Within DFT (PBEsol), BaAl2Si2 (I4/mmm) is found to have a DOS near EF (about ±0.2 eV) of 0.252 states/eV per atom.
zinc-blende ZnS (F-43m) (+0.75% uniaxial strain along [111]) was studied in DFT (PBEsol), where its Hill shear modulus equals 34.56 GPa, its isotropic Young's modulus in the Voigt–Reuss–Hill (VRH) scheme equals 90.39 GPa, its E(ε) − E(0) equals 0.219 meV per atom, its νH equals 0.308 and its longitudinal wave speed cL in a polycrystal equals 5.440 km/s. Experiment gives unstrained ZnS (F-43m) a Young's modulus of 74.5 GPa (Cleartran) and a longitudinal speed of sound of 5.398 km/s (295 K, Voigt-Reuss-Hill average of measured elastic constants). Experiment gives unstrained ZnS (sphalerite, F-43m) a shear modulus of 32.3 GPa (isotropic polycrystal average) and a Poisson's ratio of 0.29 (CVD material).
Within PET-OMAD-S (machine-learned potential), defect chalcopyrite CdGa2S4 (I-4) is found to have an elastic stiffness coefficient c44 of 32.28 GPa, a νH of 0.262, a longitudinal wave speed cL in a polycrystal of 4.147 km/s, a polycrystalline transverse sound velocity of 2.354 km/s and an elastic Debye temperature θD of 277.2 K. When CdGa2S4 (phase not stated) is measured, the Debye temperature is 373 K (80 K, calorimetric, effective value from heat capacity at the stated temperature).
Within r2SCAN meta-GGA, HfTa3C4 (P4/mmm) (remark: without LO-TO splitting) is found to have an ω_max(Γ) of 637 cm^-1.
rock-salt titanium monocarbide (ε_biax = +0.8% in the (001) plane) was studied in DFT (PBE), where its DOS near EF (about ±0.2 eV) equals 0.148 states/eV per atom.
Within revPBE, cubic boron monoarsenide (F-43m) (ε_biax = -3% in the (001) plane) is found to have a mh* (harmonic average over directions) of 0.225 m0.
CrB-type nickel monoboride was studied in DFT (PBE), where its DOS near EF (about ±0.2 eV) equals 0.286 states/eV per atom, its Fermi-surface average of vF equals 4.560 10⁵ m/s, its direction-averaged Drude plasma frequency equals 4.950 eV and its direction-averaged ρλ equals 10.89 10⁻¹⁶ Ω m².
Within DFT (PBE), HfNbC2 (P4/nmm) (2 + 2 superlattice) is found to have a DOS near EF (about ±0.4 eV) of 0.294 states/eV per atom.
Within PET-OMAD-S (machine-learned potential), AlB2P2As (I-4m2) is found to have an E_f of -0.18 eV per atom.
O1-lithium titanium disulfide (ε_biax = -0.8% in the (11-20) plane) was studied in r2SCAN meta-GGA, where its V/N equals 15.7 Å³/atom. In the lab, unstrained LiTiS2 (P-3m1) shows a volume of 16.03 Å³/atom (diffraction).
Within SevenNet-0+D3(BJ) (machine-learned potential), caesium hexafluorobromate (R-3) is found to have a V/N of 17.8 Å³/atom. When it is measured, the volume is 17.48 Å³/atom (diffraction).
Within DFT (PBEsol), In (I4/mmm) is found to have an intrinsic resistivity at 300 K of 7.7 uOhm cm. When it is measured, the resistivity is 8.37 μΩ cm (A6).
Within DFT (PBEsol), RuNi (P4/mmm) is found to have a phonon-induced electrical resistivity parallel to the basal plane at 300 K of 10.53 uOhm cm, a ρph(300 K) along c of 11.53 uOhm cm, an electron-phonon interaction constant lambda of 0.506 and an electronic mean free path at T = 300 K of 4.486 nm.
ScNi2Sn (Fm-3m) (with the lattice vectors of ScPd2Sn) was studied in DFT (PBEsol), where its magnetic moment equals 0.00 μB per atom.
Within DFT (PBEsol), ordered Mg0.5Zn0.5O (P-4m2) is found to have an elastic Debye temperature θD of 461.1 K.
IrAgNiAl3 (P4mm) was studied in r2SCAN meta-GGA, where its V/N equals 13.8 Å³/atom.